We ran DFT (r2SCAN) on orthorhombic Sc₃BC₃ (Cmcm) and found that its magnetic moment is 0.00 μB/atom.
When rhombohedral BiGeTe₃ (R3̄) (temperature: 900, bands: hse06) is calculated with Boltzmann transport at a constant relaxation time (r2SCAN's bands fitted to HSE06's, with spin-orbit coupling), the intrinsic (undoped) thermoelectric power at 900 K is -131 uV/K.
When β-CuSCN (P6₃mc) is calculated with hybrid DFT (HSE06), the E_form is 0.13 eV per atom.
We ran Boltzmann equation in r2SCAN+rVV10 on trigonal PtHf₁₁S₂₄ (P3̄1m) (temperature: 300) and found that its mode-averaged phonon linewidth normalized by frequency at 300 K in r2SCAN with van der Waals corrections is 3.0 %.
When tetragonal MgRh₃Al₂ (P4/mmm) is calculated with r2SCAN, with independent particles, the 248 nm k value of the film is 1.30 and the index of refraction of the film at 248 nm is 1.84.
When orthorhombic SnGeS₂ (Cmcm) is calculated with hybrid DFT (HSE06), the theoretical Eg^dir is 1.26 eV.
We ran DFT (r2SCAN) on YB2C2 (P4/mbm) and found that its mass density is 4.38 g/cm^3, its signed distance to the hull of all other phases (positive above) is -48 meV atom⁻¹, its crystal binding energy relative to isolated atoms is 6.88 eV per atom and its DOS at the Fermi level is 0.18 per eV per atom.
When monoclinic CsRbMgGeTe₄ (C2) is calculated with r2SCAN+rVV10, the atomic volume is 39.6 Å^3/atom.
When a (100) slab of tetragonal SrPd₂Al₂ (I4/mmm) is calculated with DFT (PBEsol), the E_vac − EF is 3.72 eV.
We ran RPBE on CsRbHfWB2O9 (P21) (compare: mixture) and found that its volume V from the Hammer–Hansen–Nørskov functional (RPBE) is 19.69 Å^3/atom and its ΔEf (RPBE) is -2.449 eV per atom.
When a (021) slab of orthorhombic ZrGeSi (Cmcm) is calculated with DFT (r2SCAN), the E_vac − EF is 4.71 eV.
We ran r2SCAN+U on Zn3MnO4 (P-43m) and found that its mass density is 5.36 g/cm^3 and its signed distance to the hull of all other phases (positive above) is 24 meV atom⁻¹.
We ran r2SCAN+rVV10 on tetragonal Cs₂CdGeTe₄ (I4̄2m) and found that its incompressibility is 19 GPa.
When Ag2Ru3Te7 (Pmn21) is calculated with DFT (r2SCAN), the atomic volume is 23.4 Å^3/atom.
When rhombohedral Mg₂SeS (R3m) (temperature: 300) is calculated with DFT (r2SCAN), the lattice thermal conductivity κL in the c direction at 300 K from the phonon BTE with the r2SCAN functional is 15.39 W/(m·K).
We ran DFT (r2SCAN) on hexagonal Zr₃Ta₂Ge₃ (P6₃/mcm) and found that its magnetic moment is 0.00 μB/atom.
When orthorhombic Ca₂LuInSe₄ (Cmmm) is calculated with hybrid DFT (HSE06), the theoretical Eg is 1.36 eV.
We ran DD-RSH-CAM with spin-orbit coupling on tetragonal Be₂SeS (P4̄m2) and found that its theoretical Eg is 3.85 eV.
We ran r2SCAN+rVV10 on CsKS (F-43m) and found that its mh* along the lightest direction is 2.03 m_0, its mh* along the heaviest direction is 2.03 m_0, its m*_DOS,h is 20.03 m_0, its separation ΔE between the top valence band and the next lower band at the hole band edge is 0.00 eV, its minimum splitting between the top two valence bands near the VBM is 0.00 eV and its abs(Ev↑ − Ev↓) is 0.00 eV.
We ran hybrid DFT (HSE06) on hexagonal Cs₂S₂O₆ (P6₃mc) and found that its theoretical Eg is 7.05 eV.
We ran Boltzmann equation in PET-MAD, on a structure that the potential relaxed and DFT didn't on tetragonal HfTiNi₂InBi (I4̄) (temperature: 300) and found that its mean lattice thermal conductivity κL at 300 K (BTE, machine learning potential) is 7.92 W/(m·K), its κL along the highest-κL direction (BTE, MLIP, 300 K) is 8.63 W/(m·K), its lowest directional lattice thermal conductivity at 300 K from the Boltzmann transport equation with a machine-learning interatomic potential is 6.50 W/(m·K), its ratio of maximum to minimum directional lattice thermal conductivity at 300 K from the Boltzmann transport equation with a machine learning interatomic potential is 1.33, its directionally averaged lattice thermal conductivity κL of the isotopically pure crystal at 300 K from the phonon BTE with an ML potential is 7.98 W/(m·K) and its mean frequency-normalised phonon linewidth at 300 K from MLIP-based Boltzmann transport is 0.70 %.
We ran an index that was given by hand on trigonal Ba₅Nb₄O₁₅ (P3̄m1) (gap: HSE06, wavelength: 193, period: 100, width: 30, height: 150) (remark: with an index that was given by hand) and found that its WGP ER (λ = 193 nm) is 54.2 dB, its wire-grid transmission for the passed polarisation at 193 nm is 28 %, its index of refraction of the film at 193 nm is 2.19 and its 193 nm k value of the film is 1.17.
We ran DFT (r2SCAN) on Ti₃InC₂ MAX phase and found that its mass density is 5.84 g/cm^3, its signed distance to the hull of all other phases (positive above) is -16 meV atom⁻¹, its crystal binding energy relative to isolated atoms is 6.17 eV per atom and its DOS at the Fermi level is 0.27 per eV per atom.
Experiment gives RhGe (P213) a band gap of 0 eV (metallic, no gap). We ran DFT (r2SCAN) on B20 RhGe (P213) and found that its theoretical Eg is 0.00 eV.
We ran DFT (r2SCAN) on rhombohedral TiTa₇ (R3̄m) and found that its incompressibility is 185 GPa.
We ran r2SCAN+rVV10 on orthorhombic Zn₃Sn₂P₄Te (Cmc2₁) and found that its shear modulus G is 38 GPa and its E is 96 GPa.
We ran DFT (r2SCAN) on the (010) surface of HoAu (Cmcm) and found that its surface energy is 1.10 J/m^2.
When monoclinic Au₂TeI₆ (C2/c) is calculated with hybrid DFT (HSE06), the HSE06 hole complexity factor is 1.6, the hole mass mh along the lowest-mass direction with the HSE06 hybrid functional is 0.89 m_0, the maximum effective mass of holes over all directions with the HSE06 hybrid functional is 6.67 m_0, the HSE06 minimum direct VB1–VB2 splitting near the VBM is 0.11 eV, the assured p-type complexity factor at the HSE06 level is 1.6 and the assured hole density-of-states effective mass (HSE06) is 2.54 m_0.
When TlCoAsO4 (P21) is calculated with r2SCAN+U, the shear modulus G is 15 GPa and the E is 40 GPa.
We ran AMSET without the carriers' screening of phonons (r2SCAN's bands fitted to HSE06's, with spin-orbit coupling) on orthorhombic Tl₂Ni₂O₇ (Imma) and found that its n-type carrier mobility at 900 K computed with AMSET is 1 cm²/Vs, its AMSET power factor at 900 K and optimal electron doping is 4.4 μW/(cm K²), its thermoelectric power from AMSET for 10¹⁹ electrons/cm³ at 900 K is -644 uV/K, its maximum n-type thermoelectric figure of merit at 900 K for an assumed κL is 0.37, its μe (AMSET, 900 K, second-best axis) is 0.0 cm²/Vs and its Fröhlich scattering rate for electrons in the pristine material at 900 K is 677.4 per ps.
When monoclinic Ga₃Rh₅O₁₂ (C2/c) is calculated with DFT (r2SCAN), the incompressibility is 194 GPa.
We ran DFT (r2SCAN) on a (110) slab of monoclinic Sr₃Ir₂O₈ (P2₁/m) and found that its surface energy is 0.77 J/m^2.